Simulation summary

formula & symmetry & case & theory & remark & result & experiment \\
\hline
Cs$_{4}$Au$_{2}$SbP & Amm2 & - & DFT-PBEsol & - & lowest optical-branch frequency at the BZ center (negative for an imaginary mode) 27.44 cm⁻¹ & - \\
La$_{2}$Zn$_{2}$GeIn & Amm2 & - & TM & - & calculated energy gap 0.00 eV & - \\
SrAlInSnO$_{6}$ & R3 & - & HSE06+BSE & - & real part of the complex refractive index at 589 nm with excitonic effects 2.027 & - \\
Sn$_{6}$TeSe$_{3}$ & Amm2 & - & rVV10 & - & lowest optical-branch frequency at the BZ center (negative for an imaginary mode) -45.05 cm⁻¹ & - \\
Ti-Au-Sn compound TiAu$_{2}$Sn & P4/mmm & - & DFT-HSE06 & - & heat of formation -0.24 eV/atom & - \\
half-Heusler TiNiGe & - & - & DFT (LDA) & without LO-TO splitting & ω$_{max}$(Γ) 298 cm⁻¹ & - \\
Zn$_{3}$HgS$_{3}$Se & Amm2 & - & Stillinger-Weber (force field) & - & Voigt–Reuss–Hill shear modulus 31.35 GPa; VRH Young's modulus 83.81 GPa; max. Γ phonon freq. (computed cell) 444.6 cm⁻¹; Poisson's ratio (Hill) 0.337; aggregate compressional wave velocity V$_{P}$ 4.846 km s⁻¹; v$_{t}$ (polycrystal) 2.404 km s⁻¹ & - \\
Ag2GaBSe3S & P1 & - & DFT-r2SCAN & - & density ρ 5.583 g/cc; mean distance to the closest neighbouring atom 2.187 Å; a-axis lattice constant 5.730 Å; lattice parameter b 5.906 Å; c 6.441 Å; mean shortest distance from S to any other atom 1.919 Å & - \\
Ag-Cu-Zn compound AgCuZn$_{2}$ & P4/mmm & - & DFT-PBEsol & without LO-TO splitting & ω$_{max}$(Γ) 193 cm⁻¹ & - \\
Cu$_{2}$HgSnSe$_{2}$Te$_{2}$ & Fmm2 & - & DFT-PBEsol & - & average volume per atom 26.8 Å³/atom & - \\
CsCuS & Cmcm & +1.2% uniaxial strain along [010] & DFT-PBEsol & without LO-TO splitting & ω$_{max}$(Γ) 429 cm⁻¹ & - \\
W-Ru-Cu compound WRuCu$_{2}$ & Amm2 & - & DFT-PBEsol & - & N(E) within ~0.2 eV of E$_{F}$ 0.655 states/eV per atom; Voigt–Reuss–Hill shear modulus 95.22 GPa; VRH Young's modulus 253.4 GPa; Poisson's ratio (Hill) 0.330; aggregate compressional wave velocity V$_{P}$ 5.346 km s⁻¹; v$_{t}$ (polycrystal) 2.690 km s⁻¹ & - \\
Cs$_{2}$Ga$_{2}$Bi$_{2}$O (cesium gallium bismuth oxide) & C2/m & - & DFT-PBEsol & doubtful: the gap is so narrow that the bands may be crossed or inverted & calculated energy gap 0.07 eV & - \\
Ca$_{2}$Ti$_{2}$SnO$_{8}$ (calcium titanium tin oxide) & C2/m & - & DFT-PBEsol & - & average volume per atom 12.8 Å³/atom & - \\
Ir-Pt-Ni-Al compound Ir$_{2}$PtNiAl$_{2}$ & P4mm & - & BEEF-vdW & - & N(E) within ~0.2 eV of E$_{F}$ 0.755 states/eV per atom; Voigt–Reuss–Hill shear modulus 90.42 GPa; VRH Young's modulus 237.1 GPa; elastic stiffness constant C$_{11}$ 305.4 GPa; elastic stiffness constant C$_{12}$ 146.4 GPa; elastic stiffness constant C$_{13}$ 177.9 GPa & - \\
CaZnBr2 & R-3m & - & DFT-r2SCAN & doubtful: two programs disagree under PBEsol & average volume per atom 42.3 Å³/atom & - \\
r-BN & R3m & +3% uniaxial strain along [11-20] & r2SCAN+rVV10 & without LO-TO splitting & ω$_{max}$(Γ) 1327 cm⁻¹ & unstrained BN (rhombohedral, ABC stacking, R3m): highest zone-centre phonon 1366 cm⁻¹ (powder, Raman spectroscopy) \\
Sr$_{3}$ZnO$_{4}$ (strontium zinc oxide) & Cmmm & - & DFT-PBEsol & - & CBM effective mass 0.30 m_0 & - \\
Ce$_{3}$GaO (cerium gallium oxide) & Pm-3m & - & DFT-PBEsol & - & average volume per atom 21.2 Å³/atom & - \\
SrNi$_{2}$Sb$_{2}$ (strontium nickel antimonide) & P-3m1 & - & PET-OMat-S (machine-learned potential) & - & bulk modulus K 62 GPa & - \\
Gd$_{3}$ScC (gadolinium scandium carbide) & Pm-3m & in the unit cell of Gd$_{3}$ScO & TM & - & N(E) within ~0.2 eV of E$_{F}$ 1.293 states/eV per atom; near-E$_{F}$ spin polarization 11.44 %; max. atomic spin moment m$_{s}$ 6.925 μ_B & - \\
Cs2SiClBr5 & I4mm & - & PET-OMAD-S+D3(BJ) (machine-learned potential) & - & lowest optical-branch frequency at the BZ center (negative for an imaginary mode) 48.72 cm⁻¹ & - \\
Cs$_{2}$CaICl$_{3}$ & Immm & - & DFT-r2SCAN & - & heat of formation -2.32 eV/atom & - \\
InBiO$_{4}$ (indium bismuth oxide) & Cmmm & +0.75% equibiaxial strain in (001) & DFT-HSE06 & - & calculated direct gap E$_{g}$,dir 0.934 eV; energy relative to the unstrained structure 1.120 meV per atom; mean in-plane stress (negative in compression) 1.855 GPa & - \\
AuCu$_{2}$PSe$_{4}$ & I-42m & - & r2SCANh & - & calculated direct gap E$_{g}$,dir 0.769 eV & - \\
β-TeO$_{3}$ & - & +1% axial strain in the [0001] direction & DFT-r2SCAN & - & mean transverse normal strain -0.432 % & - \\
Ca-Bi compound CaBi & P6$_{3}$/mmc & -1.6% equibiaxial strain in (0001) & DFT-HSE06 & doubtful & energy relative to the unstrained structure 5.145 meV per atom & - \\
V-Mo compound V$_{5}$Mo$_{3}$ & Pmm2 & - & PET-OMat-S (machine-learned potential) & - & Voigt–Reuss–Hill shear modulus 43.26 GPa; VRH Young's modulus 121.1 GPa; Poisson's ratio (Hill) 0.400; aggregate compressional wave velocity V$_{P}$ 5.728 km s⁻¹; v$_{t}$ (polycrystal) 2.342 km s⁻¹; Debye characteristic temperature from elastic data 325.3 K & - \\
HgZnSeTe & P3m1 & - & Stillinger-Weber (force field) & - & elastic stiffness constant C$_{44}$ 17.20 GPa; Poisson's ratio (Hill) 0.346; aggregate compressional wave velocity V$_{P}$ 3.309 km s⁻¹; v$_{t}$ (polycrystal) 1.607 km s⁻¹; Debye characteristic temperature from elastic data 177.5 K & - \\
Ba$_{3}$SrHf$_{2}$S$_{8}$ (barium strontium hafnium sulfide) & C2 & - & DFT-PBEsol & without LO-TO splitting & ω$_{max}$(Γ) 379 cm⁻¹ & - \\
Nb4ZnSiC2 & P-6m2 & - & DFT-PBEsol & - & heat of formation -0.53 eV/atom & - \\
MgCu$_{2}$GeSe$_{4}$ & I-42m & +1.5% axial strain in the [001] direction & GW (G0W0@HSE06) & - & calculated direct gap E$_{g}$,dir 1.248 eV & - \\